Calculated properties

PBEsol predicts that TiNF in F-43m (on the lattice of HfNF) has an average high-frequency dielectric constant of 11.50, an isotropically averaged refractive index n(λ → ∞) of 3.391 and an extraordinary minus ordinary refractive index of 0.000.
r2SCAN gives willemite-II trisilicon tetranitride (+1.5% (111) biaxial strain) an average high-frequency dielectric constant of 4.462. When unstrained Si3N4 (P63/m) is measured, the electronic permittivity is 4.
PBE+D3 gives CsCl-type lithium chloride an average high-frequency dielectric constant of 3.103, an isotropically averaged refractive index n(λ → ∞) of 1.762 and an extraordinary minus ordinary refractive index of 0.000. Measurements on LiCl (NaCl type, Fm-3m) find a refractive index of 1.662 (at 589 nm, 291 K). Measurements on LiCl (rocksalt, Fm-3m) find an electronic permittivity of 2.7 (long-wavelength electronic).
LDA predicts that AlBN2 in No. 187 has an average high-frequency dielectric constant of 4.511.
PBE+D3 gives 3C-carborundum (+1.5% (001) biaxial strain) an average high-frequency dielectric constant of 7.006, an isotropically averaged refractive index n(λ → ∞) of 2.647 and an extraordinary minus ordinary refractive index of -0.021. In the lab, unstrained SiC (3C, F-43m) shows an electronic permittivity of 6.52 (index squared extrapolated to zero photon energy, refractive index extrapolation). In the lab, unstrained SiC (cubic, F-43m) shows a refractive index of 2.65 (at 589 nm). In the lab, unstrained SiC (hexagonal (synthetic moissanite), P63mc) shows a size of the birefringence of 0.043 (single crystal, at 589 nm).
r2SCAN+D3(BJ)-ATM gives Ge2SiN4 in No. 9 an average high-frequency dielectric constant of 4.958 and an isotropically averaged refractive index n(λ → ∞) of 2.227.
PBE gives TlCl in Fm-3m (+0.75% shear strain between [110] and [001]) an average high-frequency dielectric constant of 4.081 and a frequency of the lowest Γ-point optical mode (negative values denote imaginary frequencies) of 62.93 cm^-1. Measurements on unstrained TlCl (CsCl type, Pm-3m) find an electronic permittivity of 5.1 (infrared reflectivity oscillator fit).
PBE predicts that magnesia (+1.6% (111) biaxial strain, out-of-plane dimension fixed) has an average high-frequency dielectric constant of 3.209, an isotropically averaged refractive index n(λ → ∞) of 1.791 and an extraordinary minus ordinary refractive index of -0.007. In the lab, unstrained MgO (NaCl type, Fm-3m) shows an electronic permittivity of 3. In the lab, unstrained MgO (periclase, Fm-3m) shows a refractive index of 1.74 (visible light).
PBEsol predicts that rutile-type calcium dibromide (+2% uniaxial deformation along [110]) has an average high-frequency dielectric constant of 3.223 and an isotropically averaged refractive index n(λ → ∞) of 1.795.
PBE predicts that cubic boron monoarsenide in No. 216 has an average high-frequency dielectric constant of 9.861, an isotropically averaged refractive index n(λ → ∞) of 3.140 and an extraordinary minus ordinary refractive index of 0.000. As measured, it has a refractive index of 3.04 (zincblende, at 908 nm).
PBE gives aluminium nitride in No. 216 an average high-frequency dielectric constant of 4.659. As measured, it has an electronic permittivity of 4.2 (zinc blende).
PBE+D3(BJ) predicts that w-boron nitride in No. 186 has an average high-frequency dielectric constant of 4.601. In experiments on BN (zincblende, F-43m), the electronic permittivity is 4.5.
PBEsol predicts that Zn2CaP2 in No. 164 (+1.5% (11-20) biaxial strain, out-of-plane dimension fixed) (remark: doubtful) has an average high-frequency dielectric constant of 11.39 and an isotropically averaged refractive index n(λ → ∞) of 3.376.
PBE predicts that HfSi3O8 in No. 143 has an average high-frequency dielectric constant of 2.251, an isotropically averaged refractive index n(λ → ∞) of 1.500 and an extraordinary minus ordinary refractive index of 0.004.
PBE+D3(BJ) predicts that CdHgBr4 in P-4m2 has an average high-frequency dielectric constant of 4.294.
PBE predicts that Ga2PAs in No. 156 (remark: doubtful) has an average high-frequency dielectric constant of 12.31 and an isotropically averaged refractive index n(λ → ∞) of 3.509.
PBEsol gives diindium pentatelluride in No. 87 (+1.5% uniaxial deformation along [001]) (remark: doubtful) an average high-frequency dielectric constant of 16.11 and an isotropically averaged refractive index n(λ → ∞) of 4.014.
PBEsol+U gives layered lithium cobaltate (+1% (0001) biaxial strain) an average high-frequency dielectric constant of 6.005 and an isotropically averaged refractive index n(λ → ∞) of 2.450.
PBEsol predicts that Sn3SiC4 in No. 215 (+1.6% (001) biaxial strain) has an average high-frequency dielectric constant of 9.129 and an isotropically averaged refractive index n(λ → ∞) of 3.021.
PBEsol predicts that AlInN2 in No. 160 (remark: doubtful) has an average high-frequency dielectric constant of 6.606 and an isotropically averaged refractive index n(λ → ∞) of 2.570.
PBEsol predicts that SrTiO3 in P4mm has an average high-frequency dielectric constant of 6.263, an isotropically averaged refractive index n(λ → ∞) of 2.502, an extraordinary minus ordinary refractive index of -0.030 and a frequency of the lowest Γ-point optical mode (negative values denote imaginary frequencies) of -37.16 cm^-1. Measurements on SrTiO3 (Pm-3m) find a refractive index of 2.4254 (at 560 nm, 293 K). Measurements on SrTiO3 (perovskite, Pm-3m) find an electronic permittivity of 5.2. Measurements on SrTiO3 (phase not stated) find a size of the birefringence of 0.001 (single crystal, 99% 18O-substituted, ferroelectric, approximate low-temperature maximum, zero field, rotating analyzer).
PBEsol predicts that AlInBN3 in No. 156 (remark: doubtful) has an average high-frequency dielectric constant of 6.201 and an isotropically averaged refractive index n(λ → ∞) of 2.490.
PBE+D3(BJ) gives Sn4Se5S3 in No. 8 (+1.5% uniaxial deformation along [001]) (remark: doubtful) an average high-frequency dielectric constant of 10.40 and an isotropically averaged refractive index n(λ → ∞) of 3.226.
PBEsol predicts that wurtzite ZnSe in P63mc (remark: doubtful) has an average high-frequency dielectric constant of 7.243 and an isotropically averaged refractive index n(λ → ∞) of 2.691. Measurements on ZnSe (cubic, F-43m) find a refractive index of 2.6 (single crystal, at 633 nm). Measurements on ZnSe (phase not stated) find an electronic permittivity of 5.9 (optical dielectric constant).